With r2SCAN, we obtain for pyrochlore Lu2Ge2O7 a V/N of 11 Å3/atom. Experimentally, Lu2Ge2O7 (P41212) has a volume of 12.43 Å³/atom (diffraction).
Calculations on trigonal RbLiCrO4 (#159) with PBE yield a calculated E_g^dir of 2.95 eV.